DFT results

Li2O (Fm-3m) (-1% biaxial strain in the (111) plane) was studied in PET-MAD-S 1.6 (machine-learned potential), where its average volume per atom equals 8 Å^3/atom. Experimentally, unstrained Li2O (Fm-3m) has a volume of 8.19 Å³/atom (diffraction).
HfZr5N6 (C2/m) (-0.75% biaxial strain in the (010) plane) was studied in PBEsol, where its average volume per atom equals 12 Å^3/atom.